VNi in P2$_{1}$/m, #11 by r2SCAN => volume 11.6 Å3/atom
InNiSn in F-43m by r2SCAN => volume 19.6 Å3/atom
SrN$_{3}$I in P2$_{1}$/m, #11 by r2SCAN => volume 20.7 Å3/atom
Li2TlNO4 in I-42m by PBEsol => volume 11.3 Å3/atom
BaSbO$_{3}$ in R$\bar{3}$, #148, (11$\bar{2}$0) plane strained biaxially by -1.5% by r2SCAN => volume 15.0 Å3/atom
SrCuGe in P6$_{3}$/mmc, #194, (11$\bar{2}$0) plane strained biaxially by +0.8% by r2SCAN => volume 23.6 Å3/atom
PtIr$_{2}$Cu in P4/mmm, #123 by HSE06 => volume 13.8 Å3/atom
Mn2AlGe in I4mm by LDA => volume 12.7 Å3/atom
Sc3Ru2Pt in P4/mmm by LDA => volume 15.9 Å3/atom
Rh$_{2}$CuGe in Fm$\bar{3}$m, #225 by HSE06 => volume 13.0 Å3/atom
CaCu$_{2}$Ge$_{2}$ in I4/mmm, #139 by LAK => volume 17.9 Å3/atom
CdHg$_{2}$ZnS$_{4}$ in Cm, #8, -0.5% uniaxial deformation along [100] by Stillinger-Weber (force field) => volume 23.6 Å3/atom
Sr$_{2}$CaMg$_{6}$Sb$_{6}$ in P$\bar{3}$1m, #162 by PBEsol => volume 29.1 Å3/atom
PtAuAg$_{2}$ in R3m, #160 by MACE-MPA-0 (machine-learned potential) => volume 17.2 Å3/atom
Ba2Mg2Sb2O in P63/mmc by r2SCAN => volume 28.7 Å3/atom
WMo$_{3}$ in P4/nmm, #129 by PBEsol => volume 15.4 Å3/atom
Bi2O2Se in I4/mmm, at 5 GPa by PBEsol => volume 17.3 Å3/atom [measured: Bi2O2Se (I4/mmm) at ambient pressure: volume 18.49 Å³/atom (diffraction)]
B$_{2}$AsP in P$\bar{4}$m2, #115 by PBEsol+D3(BJ) => volume 12.3 Å3/atom
Cs2TeI4Cl2 in I4/mmm by r2SCAN => volume 42.8 Å3/atom
gamma′-Pt$_{3}$Al, -1.5% uniaxial deformation along [111] by MEAM (force field) => volume 14.4 Å3/atom
MgZr2Rh in P4mm, at 6 GPa by HISS => volume 18.5 Å3/atom
CaScCu2Ga2 in P-3m1 by r2SCAN => volume 18.5 Å3/atom
La$_{2}$Rh in R$\bar{3}$m, #166, (0001) plane strained biaxially by -2.4% by r2SCAN => volume 32.0 Å3/atom
Rh$_{3}$P$_{3}$I$_{5}$Br in P31m, #157 by r²SCAN+D3(BJ)-ATM+SOC => volume 25.4 Å3/atom
KScHf$_{2}$O$_{6}$ in Imm2, #44 by HSE06 => volume 12.7 Å3/atom
YVCu$_{2}$Te$_{4}$ in P2/m, #10 by r2SCAN => volume 26.6 Å3/atom
Hf$_{5}$ZrAs$_{8}$ in I$\bar{4}$, #82 by HSE06 => volume 19.0 Å3/atom
Ni$_{5}$SnSb in P4/mmm, #123 by HSE06 => volume 13.8 Å3/atom
LiScRhAs in F$\bar{4}$3m, #216 by PET-MAD-S 1.6 (machine-learned potential) => volume 14.9 Å3/atom
Pd4SnBi in F-43m by rev-vdW-DF2 => volume 18.5 Å3/atom
B$_{4}$N$_{2}$PAs in R3m, #160 by GFN1-xTB (tight binding) => volume 9.3 Å3/atom
TiTaC in I4$_{1}$md, #109 by PBEsol => volume 13.2 Å3/atom